DFT results

With DFT-r2SCAN, we obtain for CoTiAl6 (#187) a volume per atom of 15.6 Å3/atom.
With DFT-PBEsol, we obtain for Ru6CoAl (#200) a volume per atom of 13.4 Å3/atom.
When S (Fddd) at ambient pressure is measured, the volume is 26.15 Å³/atom (293 K, diffraction). Calculations on S (P-1) (at 1.5 GPa) with PET-OMat-S+D3(BJ) (machine-learned potential) yield a volume per atom of 23.1 Å3/atom.
Experimentally, unstrained FeGe (P213) has a volume of 12.89 Å³/atom (diffraction). Calculations on hexagonal iron germanide (#191) (+2.4% uniaxial strain along [11-20]) with DFT-r2SCAN (remark: doubtful) yield a volume per atom of 14.9 Å3/atom.
As measured, BiInO3 (Pna21) has a volume of 13.99 Å³/atom (diffraction). With DFT-r2SCAN, we obtain for bismuth indate (BiInO3) (#33) a volume per atom of 14.2 Å3/atom.
Calculations on Ba6MgPbO2 (#225) (-1% biaxial strain in the (001) plane) with DFT (LDA) yield a volume per atom of 30.8 Å3/atom.
With DFT-r2SCAN, we obtain for V3GeN2 (#194) (remark: doubtful: a missing or small moment may come from starting with too little spin, or none) a volume per atom of 10.6 Å3/atom.
Calculations on YZnGa (#44) with DFT-PBEsol yield a volume per atom of 19.3 Å3/atom.
With DFT-PBEsol, we obtain for YScCu2O4 (P-3m1) a volume per atom of 13.9 Å3/atom.
With DFT-PBEsol, we obtain for Zn5CdS2Se4 (#1) a volume per atom of 22.2 Å3/atom.
In the lab, MnO2 (C2/m) shows a volume of 9.73 Å³/atom (diffraction). Calculations on γ-MnO2 (C2/m) with DFT-HSE06 (remark: not the ground state) yield a volume per atom of 9.6 Å3/atom.
Calculations on Zn2Pb2As3P (C2) with PET-OMat-S (machine-learned potential) yield a volume per atom of 26.9 Å3/atom.
Calculations on Pt3Cu4 (#160) (at 1.5 GPa) with DFT-r2SCAN yield a volume per atom of 13.3 Å3/atom.
With DFT-PBEsol, we obtain for Cs2Cu2ZrTe4 (#5) (remark: doubtful: it relaxed to a cell whose proportions differ from the given one's by over 8%) a volume per atom of 32.7 Å3/atom.
With r2SCAN+rVV10, we obtain for Fe2Ga2S5 (P-3m1) (remark: not the ground state) a volume per atom of 18.9 Å3/atom.
Experimentally, LuTaO4 (P2/c) has a volume of 11.92 Å³/atom (diffraction). Calculations on M'-lutetium tantalate with DFT-r2SCAN yield a volume per atom of 12.0 Å3/atom.
With MACE-MPA-0 (machine-learned potential), we obtain for CuVO3 (Im-3) (+1.6% biaxial strain in the (111) plane) (remark: doubtful: the cells may differ in a second way, such as a distortion that only some of them made, so their differences needn't come from the stated change) a volume per atom of 10.2 Å3/atom.
With PET-OMat-S (machine-learned potential), we obtain for V5Ge (#65) (+1.5% biaxial strain in the (100) plane) a volume per atom of 13.7 Å3/atom.
With DFT-r2SCAN, we obtain for Fe3Ga2Si4 (#63) a volume per atom of 12.3 Å3/atom.
With SevenNet-0 (machine-learned potential), we obtain for Co3PtAl4 (#47) (remark: doubtful: it relaxed to a cell whose proportions differ from the given one's by over 8%) a volume per atom of 12.4 Å3/atom.
With MACE-MPA-0 (machine-learned potential), we obtain for Sr2Cu2ZnO2Se2 (I4/mmm) a volume per atom of 17.3 Å3/atom.
Experiment gives LaFeO3 (Pnma) a volume of 12.11 Å³/atom (diffraction). With DFT-HSE06, we obtain for lanthanum orthoferrite (LaFeO3) (#74) a volume per atom of 12.2 Å3/atom.
Calculations on ordered Al0.625Ga0.375P0.5As0.5 (#8) with r2SCAN+D4 yield a volume per atom of 21.9 Å3/atom.
With DFT-HSE06, we obtain for Cs2SI2Br4 (#139) a volume per atom of 38.7 Å3/atom.